When the (0001) surface of Fe5NiAl4 (space group No. 160) is calculated with r²SCAN, the surface energy σ is 2.09 J/m2.

We ran GGA-PBEsol on Rb3Y18Sn4Se17 (space group No. 12) and found that its volume per atom is 26.0 A^3/atom.

We ran r²SCAN on Ac5Si3 (space group No. 193) and found that its volume per atom is 34.3 A^3/atom.

When CuGaO2 (space group Pna21) is calculated with r²SCAN+rVV10, the net magnetization is 0.00 μB/atom.

When β-GaO(OH) (space group Pmn21) is calculated with HSE, the formation energy per atom is -1.61 eV/atom. When GaO(OH) (Pnma) is measured, the formation enthalpy is -705.1 kJ/mol (powder, from solubility measurements and heat-capacity entropy).

We ran r²SCAN+rVV10 on the (101) surface of NaAlTe2 (space group No. 122) (against: water) (remark: from the mean of two faces 0.4 eV apart; about 0.4 eV less on a face of like energy) and found that its E_vac − E_VBM (semilocal DFT) is 5.69 eV and its E_vac − E_CBM (semilocal DFT) is 2.86 eV.

When TlGeAsO6 (space group No. 149) is calculated with G₀W₀@r²SCAN, the calculated QP gap at the G0W0 level is 2.67 eV.

We ran LDA on TiFeSb (space group F-43m) (compare: mixture) and found that its DFT-LDA atomic volume is 16.31 A^3/atom, its E_form calculated within the LDA is -0.410 eV/atom and its maximum atomic moment m_max within the LDA is 0.55 μB.